[r2SCAN meta-GGA] InMgGd (11-20) surface in P-62m: surface energy = 1.1 J/m^2
[a fit to the RPA's screening (on r2SCAN's bands)] Y4Ti3SnO14 in R-3m: inverse screening length = 1.43 Å⁻¹
[r2SCAN meta-GGA] CuHo3Si2 in Pnma: formation enthalpy = -0.7 eV/atom
[r2SCAN meta-GGA] CoBi8Si7O28 in P1: cell volume per atom = 14 Å³/atom
[r2SCAN+rVV10] Ti2ScN2 (01-11) surface in P-3m1: E_vac − EF = 3.1 eV
[HSE06 hybrid DFT] CuMg2InS4 in I-42m: theoretical direct band gap = 2.44 eV, theoretical band gap including spin-orbit coupling = 2.43 eV
[HSEsol] MgCd15Zn16Se32 in I-4m2: theoretical band gap = 1.8 eV
[r2SCAN meta-GGA] Al3NiTi2 in P4/mmm: formation enthalpy = -0.5 eV/atom
[r2SCAN+rVV10] LiCN5H2 in P2_1/c: modulus of rigidity (G) = 14 GPa, Young's modulus E = 37 GPa
[r2SCAN meta-GGA] TiLa2CaO6 (1 1 1) surface in P2_1/c: E_vac − E_VBM = 5.7 eV
[r2SCAN+rVV10] HgCu2GeTe3S in Cm: volumetric mass density = 6.54 g/cc, formation energy ΔEcp relative to the most competing phases = 36 meV/atom, cohesive energy Ec = 3.12 eV/atom, D(EF) = 0.02 per eV per atom
[r2SCAN meta-GGA] Zr4N5 (3 1 -2) surface in C2/m (remark: on (31−2), next to N and Zr): H2 dissociation barrier starting from the gas-phase molecule at the r2SCAN level = 0.293 eV, Ea(H2* dissociation, r2SCAN) = 0.43 eV, TS energy for H2 bond scission calculated with the r2SCAN meta-GGA = 0.29 eV, r2SCAN dissociative adsorption energy of H2 (adjacent fragments) = -0.07 eV
[r2SCAN meta-GGA] AuPd7 (1 1 0) surface in Fm-3m: E_vac − EF = 4.9 eV
[r2SCAN meta-GGA] AuRhNb6 (3 1 2) surface in Pm-3: surface energy = 2.5 J/m^2
[the study of a molecule's splitting in DFT (r2SCAN, on a path from the gas that only a learned potential relaxed)] Ni3SrB (0001) surface in P6/mmm (remark: on (0001)): H2S dissociation barrier starting from the gas-phase molecule at the r2SCAN level = 0.00 eV
[r2SCAN+rVV10] Al3Hf4 in P6/mmm: cell volume per atom = 19 Å³/atom
[r2SCAN meta-GGA] Be8NbMg7Si16P32 in I-4 (remark: the magnetic order is undecided): magnetic moment per atom = 0.0 μB/atom
[r2SCANh] Ni3Zr3Sb4 in I-43d: magnetic moment per atom = 0.0 μB/atom
[r2SCAN meta-GGA] monoclinic copper germanium sulphide in Cc, neutral Cu vacancy (VCu), Cu-rich: formation enthalpy = 0.5 eV
[r2SCAN+U] Ti5CaO11 in Pnma: cell volume per atom = 12 Å³/atom
[HSE06 hybrid DFT] Ruddlesden-Popper Ba2PbO4 in I4/mmm: theoretical band gap = 2.4 eV; vs lab value: optical gap 1.45 eV (from a Tauc plot, at an unstated temperature, by diffuse reflectance, on a powder)
[HSE06 hybrid DFT] Cs3Na(O2)4 in I-42m: theoretical direct band gap = 2.53 eV
[r2SCAN meta-GGA] Pb2Rh3Sb in P6/mmm: formation enthalpy = -0.2 eV/atom
[r2SCAN meta-GGA] Al6WZr in P4/mmm: elongation of the Wulff polyhedron = 1.18, equilibrium crystal shape (ECS) flatness = 1, Wulff area fraction of the main facet family = 36 %, weighted surface energy γ̄ (Wulff shape) = 1.64 J/m^2, ΔEf (5 nm particle) = -0.125 eV/atom, ECS sphericity = 0.94